| Formula | Space group | Case | Theory | Remark | Result | measured |
|---|---|---|---|---|---|---|
| FeCoNi6 | Cmcm | +1% biaxial strain in the (010) plane | PBEsol | - | longest Ni bond length in the first coordination shell 2.514 Å; strain component in the direction normal to (010) -1.170 % | - |
| Y5P4Sb | R-3m | under biaxial strain of -1.5% in the (10-10) plane | r2SCAN | - | strain component in the direction normal to (10-10) 1.030 % | - |
| Mn4CuTe8 | F-43m | - | PBEsol | - | magnetization M 0.9 μB per atom | - |
| 2H-ScCuO2 | P63/mmc | ε_[0001] = +0.75%, uniaxial | r2SCAN | - | calculated lowest direct bandgap 2.607 eV | unstrained ScCuO2 (3-layer polytype, R-3m): optical gap = 3.88 eV (powder, UV-vis absorption spectra) |
| SrTaH7 | P21/m | at 9 GPa | r2SCAN | - | volume 9 Å³ per atom | - |
| Ba6ZrO8 | Fm-3m | +2.25% shear, axes [110] and [001] | PBEsol | - | E_strained − E_unstrained 1.281 meV atom⁻¹; shear stress 0.907 GPa | - |
| Ga2Al3PAs4 | Imm2 | - | HSE03 | - | calculated electronic band gap 1.9 eV | - |
| bismuthinite (Bi2S3) | Pnma | -1.5% biaxial strain in the (100) plane | r²SCAN+rVV10 | - | directionally averaged hole effective mass (harmonic mean) 2.491 m0 | - |
| PdNiF6 | R-3 | spins 90° spiral | HSE06 | - | magnetization M 0.0 μB per atom | PdNiF6 (LiSbF6 type, R-3): saturation moment per atom = 0.177 μB (4.2 K, magnetization vs 1/H) |
| CaOF | C2/m | under biaxial strain of +1.2% in the (001) plane | r²SCAN+rVV10 | doubtful | directionally averaged hole effective mass (harmonic mean) 7.626 m0 | - |
| elpasolite Cs2KGaF6 | - | ε_[001] = +3%, uniaxial | r2SCAN | - | calculated electronic band gap 7.2 eV | - |
| Mg6TiO8 | Fm-3m | - | SevenNet-0 (machine-learned potential) | - | speed of sound (longitudinal, polycrystalline) 8.110 km/s; polycrystalline transverse sound velocity 4.622 km/s; θ_D from elastic constants 701.3 K | - |
| Ga5AlSb3As3 | P3m1 | - | r2SCAN | - | VRH shear modulus G 36.78 GPa; Hill-averaged Young's modulus 91.69 GPa; elastic tensor component C11 113.5 GPa; elastic tensor component C12 37.38 GPa; elastic tensor component C13 28.62 GPa; elastic tensor component C33 125.7 GPa | - |
| Fe4Ni5 | I4/m | at 10 GPa | PBEsol | - | volume 10 Å³ per atom | - |
| WRu3CoSi5 | P4mm | - | PET-OMat-S (machine-learned potential) | - | VRH shear modulus G 86.27 GPa; Hill-averaged Young's modulus 229.9 GPa; elastic tensor component C11 351.3 GPa; elastic tensor component C12 177.2 GPa; elastic tensor component C13 152.5 GPa; elastic tensor component C33 392.6 GPa | - |
| SrCd2Sn2 | P21/m | fixed SrZn2Sn2 cell | PET-OMat-S (machine-learned potential) | - | VRH shear modulus G 16.79 GPa; Hill-averaged Young's modulus 47.02 GPa; VRH Poisson's ratio 0.401; speed of sound (longitudinal, polycrystalline) 3.722 km/s; polycrystalline transverse sound velocity 1.516 km/s; θ_D from elastic constants 174.8 K | - |
| V4NbGa3 | I4/mmm | - | PBEsol | - | electronic DOS in a window of about ±0.2 eV centered on the Fermi energy 1.287 states/eV per atom | - |
| ScMnFe2C | P4/mmm | - | HSE03 | - | calculated electronic band gap 0.0 eV | - |
| Mo3ReS6Te2 | Cm | at 6 GPa | r²SCAN+D3(BJ) | - | longest Re bond length in the first coordination shell 2.372 Å; change in cell volume -9.156 % | - |
| Al6Se5S | P3m1 | under biaxial strain of +1.5% in the (0001) plane | HSE06+BSE | - | refractive index n at 589 nm with electron-hole interaction 2.831 | - |
| C12H8AgN5O3 | C2 | at 3 GPa | r²SCAN+D3(BJ) | - | directionally averaged hole effective mass (harmonic mean) 3.951 m0 | - |
| BaCa2GaO4F | I4/mcm | - | PBEsol | - | volume 13 Å³ per atom | - |
| CuHgF5 | C2/m | - | SevenNet-0 (machine-learned potential) | - | volume 15 Å³ per atom | - |
| Sr2HfO4 | I4/mmm | at 15 GPa | HSE06 | - | cell length a 3.959 Å; cell parameter along the c axis 12.34 Å; mass per unit volume 7.175 g/cm3; mean NN distance 2.093 Å | - |